Within SevenNet-0 (machine-learned potential), LiBa2AgP2 (P-6m2) (remark: without LO-TO splitting) is found to have an ω_max(Γ) of 327 cm⁻¹. LiCoN (Pmn21) (+4.5% biaxial strain in the (010) plane) was studied in LDA (VWN), where its density of states within about 0.2 eV of the Fermi energy equals 0.598 states/eV per atom. ζ-FeZn13 was studied in HSE12s, where its computed Eg equals 0.00 eV. 3R delafossite YCuO2 (-1.2% equibiaxial strain in (10-10)) was studied in HSE06, where its average volume per atom equals 15.1 Å³ per atom. Within HSEsol, Cd2MgSe2Te (P3m1) is found to have a photon energy at which the absorption coefficient reaches 10 μm⁻¹ of 3.049 eV, a R(589 nm) of 20.30 %, an optical constant n at 589 nm of 2.624, an Im(ñ) at 589 nm of 0.189, an optical constant n at 193 nm of 1.922 and an Im(ñ) at 193 nm of 1.739. Within HSE06+D3, C6F8O4 (P-1) (+3% uniaxial strain parallel to [100]) is found to have a computed Eg of 4.49 eV. Within PBEsol+SOC, CrTe2 (Pnnm) (+0.5% biaxial strain in the (001) plane) (remark: not the ground state) is found to have a density of states within about 0.2 eV of the Fermi energy of 0.552 states/eV per atom, a largest single-site spin moment (m_max) of 2.336 μ_B and a largest absolute orbital contribution to an atom's magnetic moment of 0.005 μ_B. Pd3PtNi6 (Pm) (ordered, space group Pm, 18% unlike pairs) was studied in PBEsol, where its density of states within about 0.4 eV of the Fermi energy equals 1.470 states/eV per atom, its spin polarisation of the electronic states near the Fermi level equals -57.16 %, its largest single-site spin moment (m_max) equals 0.789 μ_B and its configurational energy relative to the ordered Pm structure containing 54% unlike pairs equals -10.39 meV/atom. Tl2RbAsF6 (Fm-3m) was studied in HSEsol, where its photon energy at which the absorption coefficient reaches 10 μm⁻¹ equals 6.284 eV, its R(589 nm) equals 7.316 %, its optical constant n at 589 nm equals 1.742, its Im(ñ) at 589 nm equals 0.000, its optical constant n at 193 nm equals 2.605 and its Im(ñ) at 193 nm equals 0.252. La2BiAs (P4/mmm) was studied in SCAN+rVV10, where its computed Eg equals 0.00 eV. SrTeWO6 (P3) was studied in MS2 (remark: doubtful), where its reciprocal of the direction-averaged inverse hole effective mass equals 5.158 m_0. AgCrTe2 (R-3m) was studied in PBEsol, where its average volume per atom equals 27.2 Å³ per atom. Ru5NiSi6 (C2/m) was studied in BEEF-vdW (remark: doubtful: it includes the strain energy of another functional's geometry), where its ΔHf equals -0.50 eV per atom. Within AM05, Cs2KRhCl6 (Fm-3m) is found to have a CBM effective mass of 0.89 m_0. Within G0W0+BSE, Hf2ZrGeO8 (C2/m) is found to have a refractive index at 589 nm including excitonic effects of 2.059. KNbO3 (P4mm) (+1.8% shear strain between [110] and [001]) was studied in LDA (remark: doubtful), where its reciprocal of the direction-averaged inverse hole effective mass equals 1.404 m_0. In the lab, WO3 (P21/c) at ambient pressure shows a volume of 13.24 Å³/atom (diffraction). Within PBEsol, WO3 (Pm-3m) (external pressure of 5 GPa) is found to have an average volume per atom of 13.4 Å³ per atom. UCuP2 (I4/mmm) (+4.5% equibiaxial strain in (001)) was studied in PBEsol, where its density of states within about 0.2 eV of the Fermi energy equals 1.510 states/eV per atom, its spin polarisation of the electronic states near the Fermi level equals 67.23 %, its largest single-site spin moment (m_max) equals 1.225 μ_B, its E(ε) − E(0) equals 30.24 meV/atom and its mean in-plane stress (negative in compression) equals 6.398 GPa. Sc8Pt4Cu2ZnCd (P2/m) (-2.4% equibiaxial strain in (001)) was studied in r2SCAN, where its maximum first-shell bond length around platinum equals 3.353 Å and its lattice strain perpendicular to the (001) planes equals 2.558 %. Ca3W2N6 (I4/mmm) (+2% equibiaxial strain in (001)) was studied in PET-OMat-S (machine-learned potential), where its average volume per atom equals 14.1 Å³ per atom. YSc2InN (P4/mmm) (+3% biaxial strain in the (100) plane) was studied in HSE06, where its computed Eg equals 0.00 eV. ErNiAs (F-43m) was studied in N12, where its total magnetic moment per atom equals 0.93 μB per atom. Within bond-order (force field), CdZnTe2 (Aem2) is found to have an energy relative to the ordered I-42d structure of 3.248 meV/atom. Within r2SCAN, V6MoFe (Pm-3) is found to have a volumetric mass density of 7.171 g cm⁻³, an average nearest-neighbor distance of 2.388 Å, an a-axis length of 4.731 Å and a minimum Mo–neighbor distance d_min of 2.659 Å. VZr5C6 (C2/m) was studied in rMS-RPBEl, where its density of states within about 0.4 eV of the Fermi energy equals 0.267 states/eV per atom. Within SevenNet-0 (machine-learned potential), Co2Pd5Ni5 (C2/m) is found to have a K0 of 189 GPa. CaMn2N3 (Cmcm) was studied in r2SCAN, where its density of states within about 0.4 eV of the Fermi energy equals 0.542 states/eV per atom. MnGa2SbO8 (Cmmm) (external pressure of 15 GPa) was studied in r²SCAN+rVV10, where its total magnetic moment per atom equals 0.17 μB per atom. BaIrPb (P4/nmm) (at 4 GPa) was studied in r2SCAN, where its average volume per atom equals 27.2 Å³ per atom. Cs3AsS4 (I-43m) was studied in HSE06, where its average volume per atom equals 37.6 Å³ per atom. Within vdW-DF-C09, HfTi3CrC5 (R3m) is found to have an average volume per atom of 10.1 Å³ per atom. Experimentally, NbB2 (P6/mmm) has a Young's modulus of 637 GPa (298 K). NbB2 (P6_3/mmc) was studied in PET-OMAD-S (machine-learned potential), where its VRH shear modulus G equals 197.0 GPa, its Young's modulus E in the Hill approximation equals 466.6 GPa, its elastic stiffness coefficient c11 equals 486.3 GPa, its elastic stiffness coefficient c12 equals 96.12 GPa, its elastic stiffness coefficient c13 equals 129.6 GPa and its elastic stiffness coefficient c33 equals 540.4 GPa.